DFT results

Rb2SnI6 [Fm-3m, #225]; revPBE; ΔHf -0.93 eV/atom
LaZn3PbSi [P63/mmc, #194]; PBE (remark: doubtful); density of states within about 0.4 eV of the Fermi energy 0.425 states/eV per atom
PtNi3 [C2/m, #12]; PBE; lattice parameter a 8.950 Å; b lattice parameter 5.167 Å; unit-cell parameter c 4.468 Å; ρ 12.62 g/cm3; mean NN distance 2.538 Å; β (conventional cell) 108.9 deg
PbSnSSe [R3m, #160]; vdW-DF-cx (remark: doubtful: it includes the strain energy of another functional's geometry); ΔHf -0.57 eV/atom
Ti3VC2N2 [R3m], S substituting for C (next to 3 Ti and 3 V), 12.5% S; revPBE; density of states within about 0.4 eV of the Fermi energy 0.367 states/eV per atom
In2Al2P3As [Amm2, #38]; r²SCAN; ρ 3.983 g/cm3; mean NN distance 2.437 Å; lattice parameter a 4.056 Å; b lattice parameter 8.085 Å; unit-cell parameter c 11.48 Å; average bond length from Al to its 4 closest atoms 2.410 Å
Cd5STe4 [R3m, #160]; Stillinger-Weber (force field); V/N 32.0 Å3/atom
MgLuYAl [F-43m], (110) surface, 5.1 Å film; PBEsol; E_vac − EF 3.74 eV
Mn2CuSn [Ama2], (100) surface, 8.6 Å film; LDA (remark: doubtful: it includes the strain energy of another functional's geometry); surface energy γ 1.49 J m-2
PbSbO2Cl [Cmcm, #63], (100) facet, film 5.7 angstroms in thickness; PBEsol; ionisation energy 6.41 eV
TaW2Mo [C2/c, #15], (001) facet, film 4.5 angstroms in thickness; WC; density of states within about 0.2 eV of the Fermi energy 1.181 states/eV per atom
TiNbSi4 [F222, #22], (110) facet, film 6.2 angstroms in thickness; PBE (remark: doubtful: it includes the strain energy of another functional's geometry); surface energy γ 2.50 J m-2
NiAl3 [C2/m, #12], (010) facet, film 8.3 angstroms in thickness; LDA; surface energy γ 1.33 J m-2
CdHgS2 [Pca21], (100) surface, 10.8 Å film; r²SCAN+D3(BJ); calculated VBM–CBM gap 1.45 eV
WMoSe4 [C2/m, #12], isolated sheet, 2L; PBE+D3(BJ); ionisation energy 5.00 eV
Ag2Cd [Immm, #71], (110) facet, film 9.8 angstroms in thickness; PBE; calculated VBM–CBM gap 0.00 eV
BN, C-for-N substitution (C_N) in a sheet, x_C = 11.1%; HSE06@PBE; ionisation energy 6.10 eV
PtBi2 [I4/mmm, #139], (100) facet, film 6.8 angstroms in thickness; LDA (remark: doubtful: it includes the strain energy of another functional's geometry); surface energy γ 0.76 J m-2
3C-SiC, Ge-for-C substitution (Ge_C), site fraction 1/16; PBEsol; lattice parameter a 4.428 Å; ⟨dNN⟩ (dopant site, 4-fold coordination) 2.191 Å; volume change per atom 5.014 %
FeB4 [Pnnm], (010) surface, 5.3 Å film; r²SCAN+rVV10 (remark: doubtful: it includes the strain energy of another functional's geometry); surface energy γ 4.24 J m-2
Si3CGe2 [P3m1, #156], (0001) biaxial strain ε∥ = +2.25%, ordered-cell indexing; PBEsol; density of states within about 0.4 eV of the Fermi energy 0.121 states/eV per atom
Pt3Pd2Ni3Si4 [Pm, #6]; r²SCAN; density of states within about 0.4 eV of the Fermi energy 0.204 states/eV per atom
Ge3Si7 [Cm, #8], neutral Si vacancy (V_Si) (site 2 of 7), simulation box of 30 atoms; PBE; average outward relaxation of the first-neighbor shell around the defect -0.237 Å; maximum host-atom displacement 0.381 Å
InSb, (110)-oriented film, thickness ≈ 14 Å, As substituted for the outermost Sb; HSE06; ionisation energy 4.94 eV
Au3AgIn [P3m1, #156], Zn-for-In substitution (Zn_In), site fraction 1/6; PBE; lattice parameter a 4.586 Å; unit-cell parameter c 5.717 Å; ⟨dNN⟩ (dopant site, 11-fold coordination) 3.037 Å; volume change per atom -0.977 %
MnPt3, (111) film, about 9 Å thick, with Ta for the outermost Mn; PBEsol (remark: doubtful); density of states within about 0.2 eV of the Fermi energy 0.819 states/eV per atom
monoclinic HfO2 [P21/c, #14], (001) facet, film 7.9 angstroms in thickness; HSE06@PBE; ionisation energy 8.43 eV
HfZrSi2, (100)-oriented film, slab thickness of about 11 Å, indexed in the ordered cell, Zr atoms nearest the surface replaced with Ta; PBEsol; calculated VBM–CBM gap 0.00 eV
Ge2SiC [Cm, #8]; PBEsol; lattice parameter a 14.76 Å; b lattice parameter 3.136 Å; unit-cell parameter c 6.080 Å; ρ 4.462 g/cm3; mean NN distance 2.023 Å; β (conventional cell) 101.3 deg
Cu2NI [C2, #5], (100) facet, film 4.7 angstroms in thickness; PBE+D4; ionisation energy 5.46 eV
NaNbO3 [R3c, #161], (11-20) facet, film 10.8 angstroms in thickness; PBE; calculated smallest valence-to-conduction band gap at the same k-point 2.667 eV [lab value: bulk NaNbO3 (Pbcm): smallest direct gap = 4.45 eV (295 K, spectroscopic ellipsometry)]
CdO, (10-10)-oriented film, ~12 Å thick; vdW-DF-C09; electron affinity 5.25 eV